ordered SrRu$_{2}$GeAs$_{0.5}$P$_{0.5}$ in Amm2, (100)-plane biaxial strain: +1%; DFT (r2SCAN); longest Ge bond length in the first coordination shell: 2.439 Å; ε$_{⊥}$ (normal to the (100) plane): -0.396 %
V$_{2}$TaC in P6$_{3}$/mmc; WC; near-Fermi-level density of states (DOS, window half-width ≈ 0.2 eV): 1.033 states/eV per atom
CaSrNCl in R-3m; SCAN+rVV10; calculated energy gap: 2.33 eV
AlAgHg$_{2}$S$_{4}$ in I-42m; DFT-LDA; average volume per atom: 22.3 Å³ per atom
AgBC$_{4}$N$_{4}$ in P-43m, [111] axis strained by +2.25%, remaining dimensions unchanged; hybrid DFT (HSE06); calculated direct band gap: 6.140 eV
RbLuO$_{2}$ in R-3m; hybrid DFT (HSE06); average volume per atom: 18.8 Å³ per atom [experiment: volume = 15.98 Å³/atom (diffraction)]
ZnSeO$_{4}$ in I4$_{1}$/a; r2SCAN+rVV10 (remark: doubtful: two programs disagree under rVV10); length of lattice vector c: 13.70 Å
ordered Zn$_{0.5}$Mg$_{0.5}$Se$_{0.25}$Te$_{0.75}$ in R3m; DFT (r2SCAN); calculated direct band gap: 2.082 eV
InGaSTe in P-3m1; rVV10 (remark: without LO-TO splitting); highest Γ-point phonon frequency: 249 cm^-1
WRuCo$_{4}$Si$_{4}$ in Cmmm; DFT (PBEsol); near-Fermi-level density of states (DOS, window half-width ≈ 0.4 eV): 0.924 states/eV per atom; G$_{VRH}$: 51.31 GPa; E$_{VRH}$: 143.3 GPa; highest phonon frequency at q = 0 for the cell used in the calculation: 556.5 cm^-1; Poisson's ratio (Voigt–Reuss–Hill average): 0.397; longitudinal sound velocity v$_{l}$ (polycrystalline): 5.867 km/s
GaAlS2Se in Cm, +1% biaxial strain in the (100) plane; rVV10 (remark: without LO-TO splitting); highest Γ-point phonon frequency: 470 cm^-1
In$_{2}$Au$_{2}$Sb in P-3m1; r2SCAN+rVV10; heat of formation: -0.11 eV atom⁻¹
HfIrCu2 in P4/mmm; rSCAN; average volume per atom: 14.5 Å³ per atom
ordered Sn$_{0.25}$Ge$_{0.75}$O$_{2}$ in P2/m; hybrid DFT (HSE06); calculated direct band gap: 3.298 eV
PtAuIn in Imma; DFT (PBEsol); average volume per atom: 20.6 Å³ per atom
SnZr$_{2}$S$_{3}$Se$_{3}$ in P3m1; optB88-vdW; calculated direct band gap: 0.936 eV